Computed values

Formula, Space group, Theory, Remark, Result, measured
AlAgO2, "I-42d, No. 122", PET-OMAD-S (machine-learned potential), without LO-TO splitting, top optical phonon 792 cm⁻¹, "AlAgO2 (3-layer polytype, R-3m): highest zone-centre phonon 711 cm⁻¹ (powder, Raman)"
V2Ti2CN3, "Cmmm, No. 65", HSE06, -, density of states within about 0.2 eV of the Fermi level 0.281 states/eV per atom, -